Compound	Symmetry	System	expt.	Method	Remark	Result
BAlN₂	P3m1	-	-	PBE	-	static dielectric constant κ 9.9
CuBiCl4	C2/m	-	-	PBE+D3(BJ)	-	me* 0.70 m_0
EuB2Si2	I4/mcm	-	-	PBE+U	-	a 6.673 angstrom; c 7.894 angstrom
V₃HfO₈	Immm	at 3 GPa	-	optB88-vdW	-	net magnetization 0.25 μ_B/atom
Ga2NP	P3m1	-1% biaxial strain in the (0001) plane	-	r²SCAN	-	average DOS within approximately ±0.2 eV of the Fermi level 0.070 states/eV per atom
Cu2FeGeS4	I-42m	+0.8% uniaxial strain along [001]	-	PBE	not the ground state	mean ε_trans -0.279 %
ordered W₀.₅Mo₀.₅Se₂	-	isolated sheet, -2.4% biaxial strain in its plane	-	PBE	-	ionization energy 5.08 eV
AlGa₂Fe₉	I4/mmm	-	-	PET-OMat-S (machine-learned potential)	without LO-TO splitting	maximum zone-center phonon frequency (no LO-TO splitting) 359 1/cm
ordered HgS₀.₅Se₀.₅	P4/mmm	-	-	BLYP	doubtful: it includes the strain energy of another functional's geometry	relative energy E_rel (reference: Amm2 structure) -73.68 meV/atom
LuWAs3	R-3c	at 4 GPa	-	PBEsol	-	dilatation ΔV/V -3.696 %
ordered CuGa₀.₅Al₀.₅O₂	P3̄m1	+2.4% biaxial strain in the (0001) plane	-	PBEsol	-	E(ε) − E(0) 10.70 meV/atom; mean biaxial stress (tension positive) 6.782 GPa
LaYAl2O6	P-3m1	-	-	r²SCAN	-	volume per atom 12.6 Å³/atom
Ruddlesden-Popper Sr2SnO4	I4/mmm	+1% biaxial strain in the (100) plane	-	PET-OMAD-S (machine-learned potential)	-	E(ε) − E(0) 2.445 meV/atom; mean biaxial stress (tension positive) 2.612 GPa
cubic RbCdCl3	Pm-3m	-	RbCdCl3 (Pnma): volume 26.90 Å³/atom (diffraction)	PBEsol+D3	-	volume per atom 27.3 Å³/atom
AlBNP	P6̄m2	-	-	HSE06	-	calculated energy band gap 1.26 eV
Ti5CN4	R-3m	-1% biaxial strain in the (11-20) plane	-	PET-OMat-S (machine-learned potential)	-	volume per atom 9.6 Å³/atom